Simulation summary

NaNi2Bi2 (P-3m1), no spin by DFT-r2SCAN => formation energy per atom 0.12 eV atom⁻¹
monoclinic MgI2·2H2O (C2/m) by rev-vdW-DF2 => D_calc 3.31 g/cm^3, energy above the convex hull of competing phases -13 meV/atom
monoclinic AlICl6 (C2) by rev-vdW-DF2 => computed band gap 2.19 eV
Zr2Re12P7 (P-6) by DFT-PBEsol => formation energy per atom -0.33 eV atom⁻¹
SbAs3S6 (Pc) by at 0 K, r2SCAN+rVV10 => largest linear electro-optic coefficient at constant strain 8.26 pm/V, maximum clamped electro-optic figure of merit n³r 142.3 pm/V, constant-strain n³r normalised by the permittivity along the field for the most favourable direction 13.94 pm/V
tetragonal CaYbF4 (P4/nmm) by DFT-HSE06 => computed band gap 2.25 eV
Na2Ca2LuSbF12 (P3), no spin by DFT-r2SCAN => atomic volume 12.2 Å³ per atom
tetragonal ThIn3 (I4/mmm) by DFT-r2SCAN => net spin moment 0.00 μ_B/atom
monoclinic CsAgMgTe2 (P21/c) by r2SCAN+rVV10 => net spin moment 0.00 μ_B/atom
tetragonal antimony oxysulfide (P4/nmm) by DFT-HSE06 => computed direct band gap 0.49 eV
hexagonal lithium cobalt oxide (P63/mmc) by r2SCAN+U => formation energy per atom -1.65 eV atom⁻¹ [expt.: LiCoO2 (R-3m): formation enthalpy = -679.6 kJ/mol (powder, 300 K)]
tetragonal HoCuSb2 (P4/nmm) by r2SCAN+rVV10 => D_calc 8.84 g/cm^3, energy above the convex hull of competing phases 2 meV/atom, density of states at the Fermi energy 0.29 per eV per atom
rhombohedral gallium(III) sulfide (R3m) by r2SCAN+rVV10 (remark: without LO-TO splitting) => highest-frequency Γ mode without LO–TO splitting 430 cm-1 [expt.: Ga2S3 (Cc): highest zone-centre phonon = 411 cm⁻¹ (powder, infrared spectroscopy)]
RbBaSb (P63/mmc), temperature: 300 by Boltzmann equation in PET-MAD, on a structure that the potential relaxed and DFT didn't => MLIP-BTE ⟨κ_lat⟩ at room temperature 0.99 W/(m K), κL along the highest-κL direction (BTE, MLIP, 300 K) 1.02 W/(m K), LTC in the most thermally resistive direction at room temperature from the phonon Boltzmann equation with MLIP force constants 0.97 W/(m K), κL,max/κL,min at room temperature (MLIP, BTE) 1.05, MLIP-BTE average κ_lat at room temperature with no isotope scattering 0.99 W/(m K), phonon ⟨Γ/ω⟩ at room temperature (MLIP, BTE) 3.8 %
rhombohedral SrBi2Po4 (R-3m) by DFT-r2SCAN => D_calc 8.18 g/cm^3, energy above the convex hull of competing phases 46 meV/atom, cohesive energy 2.73 eV atom⁻¹
trigonal SbSeS (P3m1) by anisotropic Eliashberg theory in PBEsol => anisotropic Eliashberg Tc 10.6 K